With r2SCAN, we obtain for KS8 [I-4m2, No. 119] an E_form of -0.17 eV/atom.
Calculations on CdSnS2 [P4/mmm] with HSE06 yield an E_form of -0.47 eV/atom.
With r2SCAN, we obtain for Sn2Ge2SSe3 [R3m] (+1.5% uniaxial strain along [11-20]) a calculated min. direct gap of 0.364 eV.
With HISS, we obtain for Hf2InZr [P4/mmm, No. 123] a near-Fermi-level density of states (DOS, window half-width ≈ 0.2 eV) of 0.573 states/eV per atom and a Fermi-surface average of v_F of 3.754 10⁵ m/s.
Calculations on cubic antiperovskite OSnSr3 with r2SCAN+SOC yield an atomic volume of 27.2 Å^3/atom.
With revTPSS, we obtain for Y6NbSe12 [R-3] (remark: doubtful: it includes the strain energy of another functional's geometry) an E_form of -1.60 eV/atom.
With PBEsol, we obtain for AlCoCu [I4mm, No. 107] an atomic volume of 11.5 Å^3/atom.
Calculations on Pb2S3Se3Ti [P3m1, No. 156] with PBEsol+DMFT yield a largest local d moment surviving at long times in the paramagnet of 0.000 μ_B, a largest instantaneous d-shell magnetic moment of 1.424 μ_B and a quasi-particle mass in units of the bare band mass of 1.008.
With PBEsol, we obtain for TaWNb2C4 [Pmm2] an elastic Debye temperature θ_D of 567.8 K.
Calculations on Br2Cl4Cs2Mn [I4/mmm, No. 139] with rSCAN (remark: doubtful: it includes the strain energy of another functional's geometry) yield an E_form of -1.66 eV/atom.
With PBEsol, we obtain for Ba2Zn [Amm2, No. 38] a near-Fermi-level density of states (DOS, window half-width ≈ 0.2 eV) of 0.916 states/eV per atom, a Fermi-surface average of v_F of 3.123 10⁵ m/s, a G_Hill of 7.54 GPa, an E_Hill of 19.47 GPa, a direction-averaged Drude plasma frequency of 2.457 eV and a ρ_0λ averaged over transport directions of 29.23 10⁻¹⁶ Ω m².
With MACE-MPA-0 (machine-learned potential), we obtain for V2AlZn5 [C222] a G_Hill of 35.31 GPa, an E_Hill of 95.27 GPa, a highest Gamma-point phonon wavenumber of the calculated cell of 253.5 cm⁻¹, a Poisson's ratio (Hill) of 0.349, a longitudinal acoustic velocity (polycrystalline average) of 4.830 km s⁻¹ and a transverse sound velocity v_t of the polycrystalline aggregate of 2.326 km s⁻¹.
With LDA, we obtain for TiMoSi4C6 [Pmm2] an atomic volume of 11.0 Å^3/atom.
With PBEsol, we obtain for BeSeTe2Zn2 [P6_3mc, No. 186] (using the BeZn2STe2 cell parameters) a frequency of the lowest Γ-point optical mode (negative values denote imaginary frequencies) of 27.19 cm⁻¹.
With r2SCAN, we obtain for AgAlNiTi [F-43m, No. 216] (using the TiRhNiAl cell parameters) a magnetization M of 0.00 μB/atom.
Calculations on NiPtV [P-6m2, No. 187] with PET-OMat-S (machine-learned potential) yield an E_form of -0.35 eV/atom.
With PBEsol+U, we obtain for OSn2Ti6 [Fm-3m, No. 225] an atomic volume of 16.7 Å^3/atom.
Calculations on As2HfZn [R-3m, No. 166] with PBEsol yield a near-Fermi-level density of states (DOS, window half-width ≈ 0.2 eV) of 0.316 states/eV per atom and a Fermi-surface average of v_F of 5.923 10⁵ m/s.
Calculations on Cs2I4InK [P2/m, No. 10] with PBEsol yield a G_Hill of 5.24 GPa, an E_Hill of 13.78 GPa, a Poisson's ratio (Hill) of 0.315, a longitudinal acoustic velocity (polycrystalline average) of 2.199 km s⁻¹ and a transverse sound velocity v_t of the polycrystalline aggregate of 1.143 km s⁻¹.
With PBE0, we obtain for ordered Mg0.5Zn0.5O [P-3m1, No. 164] a calculated min. direct gap of 4.444 eV. As measured, Mg0.5Zn0.5O (alloy, P63mc) has a band gap of 4.5 eV (film).
With r2SCAN-L, we obtain for ordered Hf0.25Zr0.75P [Pm-3m, No. 221] an E_form of -1.40 eV/atom.
With r2SCAN, we obtain for AlAuS2 [P2/c, No. 13] (+2.25% uniaxial strain parallel to [001]) an atomic volume of 19.1 Å^3/atom.
With HSE06, we obtain for zinc-blende CdTe [F-43m] (-0.8% uniaxial strain along [110]) a density ρ of 5.654 g/cc, a mean nearest-neighbour distance of 2.838 Å, a shortest Te–X distance (X in the first shell) of 2.838 Å, a maximum distance from Te to its first-shell neighbors of 2.841 Å and a mean lateral strain ε_lat of 0.260 %. Experimentally, unstrained CdTe (F-43m) has a density of 5.85 g/cm³ (polycrystal, hot-pressed).
With LDA, we obtain for CrB-type tantalum monoboride (-0.8% (001) biaxial strain) a near-Fermi-level density of states (DOS, window half-width ≈ 0.2 eV) of 0.201 states/eV per atom, a Fermi-surface average of v_F of 6.774 10⁵ m/s, a strain energy per atom of 2.884 meV atom⁻¹ and a mean in-plane stress σ_∥ (positive = tensile) of -5.395 GPa.